Computed values

Crystal	Space group	System	Functional	Remark	Result	measured
Au3Cu5Sn8	P-3m1, No. 164	-	PBEsol	-	computed band gap 0.00 eV	-
Ti3VC2N2	R3m, No. 160	-	PET-OMAD-S (machine-learned potential)	-	C44 187.7 GPa; ν_H 0.241; polycrystalline longitudinal elastic wave velocity v_l 9.352 km s⁻¹; speed of sound (shear waves, polycrystal) 5.465 km s⁻¹; Debye temperature Θ_D from the average sound velocity 857.5 K	-
Ba2ZrSnO6	P4/mmm	-	SevenNet-0 (machine-learned potential)	-	bulk modulus K 145 GPa	-
ordered ZrS1.5Se0.5	-	atomically thin sheet, cell parameters taken from Sn2S3Se	LDA	-	electron affinity 5.53 eV	-
LiMnCrF6	P42nm, No. 102	-	PBE+U	-	unit-cell parameter a 4.801 Å; lattice constant c 9.454 Å	-
In4AlGaSe3S3	Cm, No. 8	at 1.5 GPa	LDA	-	computed smallest direct gap 0.904 eV	-
Ga4N2PAs	Pm, No. 6	biaxial ε_∥ = +0.8%, (010) plane	PET-OMat-S (machine-learned potential)	-	cell volume per atom 16.9 Å³/atom	-
MoO3 (molybdic oxide)	-	atomically thin sheet	PBEsol	-	ionization potential 8.53 eV	-
VNbC2	P-6m2, No. 187	at 10 GPa	LDA	-	DOS within ~0.2 eV of E_F 0.895 states/eV per atom; avg. Fermi velocity v_F 2.803 10⁵ m/s; maximum local spin moment 0.001 μ_B	-
rhombohedral yttrium oxide fluoride	-	-	PBEsol	-	cell volume per atom 12.9 Å³/atom	volume = 13.10 Å³/atom (diffraction)
SiSSe	P3m1, No. 156	applied [1-100]–[0001] shear of +0.75%	PBE+D3(BJ)	-	lowest zone-center optical phonon frequency (negative if imaginary) 177.8 cm^-1; mean high-frequency relative permittivity 8.595; n_∞ (orientational average) 2.932	-
YCo9Si4	I4/mcm, No. 140	-	PBE	-	maximum local spin moment 0.940 μ_B	-
CuSnO2	P4mm, No. 99	biaxial ε_∥ = +1.5%, (001) plane	rev-vdW-DF2	-	strain along the (001) plane normal -3.007 %	-
Y2Sc3AlN6	P3m1, No. 156	-	SevenNet-l3i5 (machine-learned potential)	-	bulk modulus K 181 GPa	-
β-tin(IV) nitride	-	-	r²SCAN	without LO-TO splitting	top zone-centre optical mode 777 cm^-1	-
Ga5AlAs6	Pm, No. 6	-	HSE06@PBE	-	computed band gap 1.42 eV	-
SnPbS2	P4/mmm	+1.5% shear strain between [110] and [001]	PBEsol	-	lowest zone-center optical phonon frequency (negative if imaginary) -80.51 cm^-1	-
Zr4O7S	Pmm2, No. 25	-	r²SCAN	-	average electron effective mass 0.92 m_0	-
ordered SnS1.25Se0.75	Cm, No. 8	-	SevenNet-0 (machine-learned potential)	-	isotropic shear modulus μ (Hill approximation) 15.02 GPa; Young's modulus (Voigt–Reuss–Hill average) 38.42 GPa; ν_H 0.279; polycrystalline longitudinal elastic wave velocity v_l 3.240 km s⁻¹; speed of sound (shear waves, polycrystal) 1.794 km s⁻¹; Debye temperature Θ_D from the average sound velocity 201.2 K	-
AlN (aluminium nitride)	-	biaxial ε_∥ = -0.5%, (10-10) plane	PBE	-	cell volume per atom 10.6 Å³/atom	unstrained AlN (P63mc): volume = 10.43 Å³/atom (diffraction)
Sr2TiNbO6	P4/mmm, No. 123	cell parameters taken from Sr2ZrNbO6	PBE	-	mean nearest-neighbour (NN) spacing 2.208 Å; ⟨d_NN⟩ (Ti site, 6-fold coordination) 2.061 Å	-
Zr2VN	P63/mmc, No. 194	-	PBEsol	-	D_calc 6.629 g/cm^3; mean nearest-neighbour (NN) spacing 2.419 Å; unit-cell parameter a 3.157 Å; lattice constant c 14.36 Å; ⟨d_NN⟩ (V site, 12-fold coordination) 3.029 Å	-
KCsClI	P4/mmm, No. 123	at 0.5 GPa	PET-MAD-S 1.6+D3(BJ) (machine-learned potential)	-	cell volume per atom 43.7 Å³/atom	-
SnSi7	Pm	-	GFN1-xTB (tight binding)	-	cell volume per atom 23.0 Å³/atom	-
LiPb2ReO6	Fm-3m, No. 225	-	PBEsol	without LO-TO splitting	top zone-centre optical mode 821 cm^-1	-
TaNbC2	R-3m	-	PBEsol	-	DOS within ~0.4 eV of E_F 0.325 states/eV per atom; relative energy E_rel (reference: P3m1 ordering) -1.398 meV per atom	-
ZrBr2	-	sheet	PBEsol	-	ionization potential 4.29 eV	-
ordered Hf0.5Ti0.5Si	P21/m, No. 11	-	PET-MAD-S 1.6 (machine-learned potential)	-	formation enthalpy -0.81 eV atom⁻¹	-
ZrVN2	R-3m, No. 166	-	r²SCAN	-	D_calc 6.811 g/cm^3; mean nearest-neighbour (NN) spacing 2.159 Å; unit-cell parameter a 3.120 Å; lattice constant c 14.77 Å; ⟨d_NN⟩ (V site, 6-fold coordination) 2.136 Å	-
CSi7	P-43m, No. 215	-	PBE	-	cell volume per atom 17.5 Å³/atom	-
KCuI3	P63/mmc, No. 194	-	PBE	-	cell volume per atom 36.8 Å³/atom	-
WZrS2Te2	P-6m2, No. 187	-	optB88-vdW	-	formation enthalpy -0.71 eV atom⁻¹	-